DFT results

With DFT-r2SCAN, we obtain for a 2D sheet of TiSTe (uniaxially strained by +3% along a shortest lattice vector) a calculated energy band gap of 0.0 eV.
With GFN1-xTB (tight binding), we obtain for a sheet of WS2 (+2% biaxial strain in its plane) (remark: without LO-TO splitting) a top zone-centre optical mode of 436 cm-1.
With DFT-PBEsol, we obtain for GaLiC [F-43m] (remark: doubtful) a calculated minimum direct band gap of 1.703 eV.
Calculations on In3AlSc2Y2N8 [P2] (-1.5% uniaxial strain parallel to [001]) with DFT-r2SCAN yield a calculated minimum direct band gap of 1.495 eV.
With DFT-PBEsol, we obtain for Y2ScGaN4 [Cm] (remark: without LO-TO splitting) a top zone-centre optical mode of 602 cm-1.
With TPSS, we obtain for a 2D sheet of C (biaxial in-plane strain ε = +1.2%) a strain energy per atom of 8.955 meV atom⁻¹ and an average in-plane stress σ2D (+ tensile, − compressive) of 4.702 N/m.
Calculations on ordered Sn0.5Ge0.25Si0.25 [Pmm2] (+1% uniaxial strain parallel to [001]) with MACE-MPA-0 (machine-learned potential) yield a cell volume per atom of 28 Å³/atom.
With DFT-PBEsol, we obtain for OsNbLi2O6 [R3] (-2.4% biaxial strain in (0001), no Poisson relaxation) (remark: doubtful) a strain energy per atom of 11.39 meV atom⁻¹ and an average of the two in-plane principal stresses (tension taken as positive) of -7.859 GPa.
Calculations on Pb5SnC4Ge2 [P3m1] with DFT-PBEsol yield an a-axis lattice constant of 3.650 Å, a length of lattice vector c of 22.21 Å, a density ρ of 8.733 g/cc, an average nearest-neighbor distance of 2.402 Å, a shortest Ge–X distance (X in the first shell) of 2.799 Å and a longest center-to-vertex distance in the Ge coordination polyhedron of 3.141 Å.
With DFT-PBEsol, we obtain for ZnHg2MgSe4 [Pmm2] (lattice fixed to that of MgHg2ZnS4) a calculated energy band gap of 0.4 eV.
Calculations on OsZnBa2O6 [Fm-3m] (under an applied pressure of 3 GPa) with DFT-PBEsol yield an a-axis lattice constant of 7.987 Å, a density ρ of 8.163 g/cc, an average nearest-neighbor distance of 2.116 Å and an average Zn-site bond length (6 nearest neighbors) of 2.074 Å. In experiments on OsZnBa2O6 (Fm-3m) at ambient pressure, a = 8.098 Å (powder, 295 K, X-ray diffraction).
With DFT-PBEsol, we obtain for HfSc2BaO6 [I-42m] (lattice fixed to that of BaAl2HfO6) a direction-averaged hole mass mh (harmonic mean) of 1.061 mₑ.
Calculations on Sr2TiNbO6 [P4/mmm] with SevenNet-0 (machine-learned potential) yield a lowest ω_opt(Γ) (< 0 if imaginary) of -89.35 cm-1.
With DFT-r2SCAN, we obtain for Cr3Se4 [C2/m] a net magnetic moment μ of 1.4 μ_B/atom.
With DFT-PBE, we obtain for cubic TiPbO3 a cell volume per atom of 12 Å³/atom. In experiments on TiPbO3 (P4mm), the volume is 12.62 Å³/atom (298 K, diffraction).
With DFT-r2SCAN, we obtain for Ca3BN2Br3 [R32] (biaxially strained by +1% in the (0001) plane) a perpendicular strain ε⊥ along the (0001) normal of -0.755 %.
With rev-vdW-DF2, we obtain for AlBN2 [P3m1] (under an applied pressure of 6 GPa) a calculated energy band gap of 0.2 eV.
Calculations on IrRuPd2Ge2 [P-6m2] with DFT (LDA) yield a calculated energy band gap of 0.0 eV.
With DFT-PBE, we obtain for Ta5HfN6 [P-6m2] (remark: doubtful: it includes the strain energy of another functional's geometry) a ΔEf of -1.1 eV per atom.
Calculations on A-Gd2O3 with RPBE yield a maximum local spin moment of 6.991 μ_B.
Calculations on Fe2Pt2Cu3 [I4/mmm] (on the lattice of Fe2Pt2Ni3) with DFT-PBE yield a net magnetic moment μ of 0.8 μ_B/atom.
Calculations on AlGa5P6 [Cm] with DFT-PBE yield a density ρ of 3.723 g/cc, an average nearest-neighbor distance of 2.380 Å, an a-axis lattice constant of 14.45 Å, a lattice parameter b of 3.883 Å, a length of lattice vector c of 9.279 Å and a β (conventional cell) of 105.8 °.
Calculations on CdLiPO4 [I-4] (+1.6% biaxial strain in (110), no Poisson relaxation) with HSE06@PBE yield a calculated energy band gap of 4.7 eV.
Calculations on InTiScC [P-6m2] with DFT-PBE yield a density of states N(E) averaged over approximately EF ± 0.2 eV of 0.608 states/eV per atom.